Computed values

| Crystal | Space group | Case | Method | Remark | Result | experiment |
|---|---|---|---|---|---|---|
| Ba$_{2}$BiTaO$_{6}$ | C2/m, #12 | - | GGA-PBEsol | - | calculated bandgap energy 2.35 eV | Ba2BiTaO6 (R-3): band gap 3.2 eV (film, 40 nm, optical absorption) |
| Co$_{3}$Ni$_{4}$ | I4/mmm, #139 | - | r²SCAN | doubtful: it includes the strain energy of another functional's geometry | formation energy from the elements -0.01 eV/atom | - |
| Hf$_{3}$ZrC$_{2}$ | Pm, #6 | - | r²SCAN | - | formation energy from the elements -0.79 eV/atom | - |
| Al$_{5}$PSb$_{4}$ | R3m, #160 | (0001)-plane biaxial strain: +1.5%, cell clamped out of plane | HSE | - | average distance from each atom to its closest neighbor 2.599 angstrom; min. Al–1NN distance 2.384 angstrom; longest Al–neighbour distance in the first coordination sphere 2.681 angstrom | - |
| KSc$_{2}$I$_{6}$ | P$\bar{3}$1m, #162 | - | DFT-LDA | doubtful: it includes the strain energy of another functional's geometry | formation energy from the elements -1.59 eV/atom | - |
| Co$_{2}$AuSn | P4/mmm, #123 | (100) biaxial strain, ε = +1% | GGA-PBEsol | without LO-TO splitting | top zone-centre optical mode 233 cm^-1 | - |
| SrPbHgO$_{2}$Cl$_{2}$ | Cm, #8 | - | GGA-PBEsol | - | softest optical mode frequency at q = 0 (negative if unstable) 58.40 cm^-1; relative permittivity ε$_{r}$ (electronic contribution, averaged over directions) 4.504; directionally averaged long-wavelength refractive index 2.122 | - |
| Zr$_{2}$MoSiC$_{4}$ | P3m1, #156 | - | GGA-PBEsol | - | calculated bandgap energy 0.00 eV | - |
| MnCu$_{4}$In | F$\bar{4}$3m, #216 | noncollinear tetrahedral spin configuration | DFT-LDA | doubtful | energy relative to the ferromagnetically initialized state 62.86 meV per Mn atom | - |
| TiMo3Se6Te2 | Imm2 | +1.5% biaxial strain in the (010) plane | rev-vdW-DF2 | - | D(E) averaged from about 0.4 eV below to about 0.4 eV above E$_{F}$ 0.446 states/eV per atom; strain energy 4.519 meV/atom; mean biaxial stress (tension positive) 2.358 GPa | - |
| MgZrIrRh | P$\bar{4}$2m, #111 | - | GGA-PBEsol | - | B$_{0}$ 174 GPa | - |
| Rh6ZnPt | Cmmm | - | MACE-MPA-0 (machine-learned potential) | without LO-TO splitting | top zone-centre optical mode 221 cm^-1 | - |
| UCo$_{6}$Ge$_{6}$ | P6/mmm, #191 | uniaxial [11$\bar{2}$0] strain of +2.4% | GGA-PBEsol | doubtful | net spin moment 0.18 μ_B/atom | - |
| Ba$_{3}$MnSb$_{2}$O$_{6}$ | P$\bar{3}$m1, #164 | 9 GPa | HSE | - | net spin moment 0.36 μ_B/atom | - |
| Zr$_{3}$Ni$_{4}$Si$_{3}$Ge | Imm2, #44 | (001) biaxial strain, ε = -3% | AM05 | - | D(E) averaged from about 0.4 eV below to about 0.4 eV above E$_{F}$ 0.402 states/eV per atom | - |
| BaAg$_{2}$TiSSe$_{3}$ | Cm, #8 | - | r2SCAN-L | - | hole effective mass (harmonic mean over directions) 0.390 m_0 | - |
| Sc$_{2}$InAuSe$_{4}$ | P2/m, #10 | - | SG4 | - | cell volume per atom 22.4 Å^3/atom | - |
| beta-zirconium monosilicide | Cmcm, #63 | - | DFT-LDA | - | D(E) averaged from about 0.2 eV below to about 0.2 eV above E$_{F}$ 0.262 states/eV per atom; mean Fermi speed 5.005 10⁵ m/s | - |
| Ba2TiSnS6 | P4mm | -0.8% biaxial strain in the (001) plane | r²SCAN | - | strain energy 1.034 meV/atom; mean biaxial stress (tension positive) -0.763 GPa; D(E) averaged from about 0.2 eV below to about 0.2 eV above E$_{F}$ 0.167 states/eV per atom | - |
| MnNi$_{2}$In$_{3}$ | P4/mmm, #123 | - | GGA-PBEsol | - | a 3.060 angstrom; c lattice constant 9.923 angstrom; volumetric mass density 9.238 g/cm3; average distance from each atom to its closest neighbor 2.703 angstrom; min. In–1NN distance 2.678 angstrom; longest In–neighbour distance in the first coordination sphere 3.174 angstrom | - |
| CrBO$_{4}$ | I$\bar{4}$, #82 | - | GGA-PBEsol | - | optical reflectance for 589 nm light 15.45 %; n at 589 nm 2.200; extinction coefficient at 589 nm 0.411; n at 193 nm 1.138; extinction coefficient at 193 nm 0.941 | - |
| WCuAl | Imma, #74 | - | DFT-LDA | - | D(E) averaged from about 0.2 eV below to about 0.2 eV above E$_{F}$ 0.306 states/eV per atom | - |
| calcium bromide | Pnma, #62 | - | HSEsol+SOC | - | modulus of rigidity (Hill average) 6.74 GPa; Young's modulus E in the Hill approximation 17.02 GPa; VRH Poisson's ratio 0.263; v$_{L}$ (polycrystal) 2.506 km s⁻¹; transverse sound velocity v$_{t}$ of the polycrystalline aggregate 1.422 km s⁻¹; Debye temperature (elastic) 146.5 K | - |
| Co$_{3}$Pt$_{5}$ | Cmmm, #65 | FM ordering | SOGGA11 | - | net spin moment 0.92 μ_B/atom | - |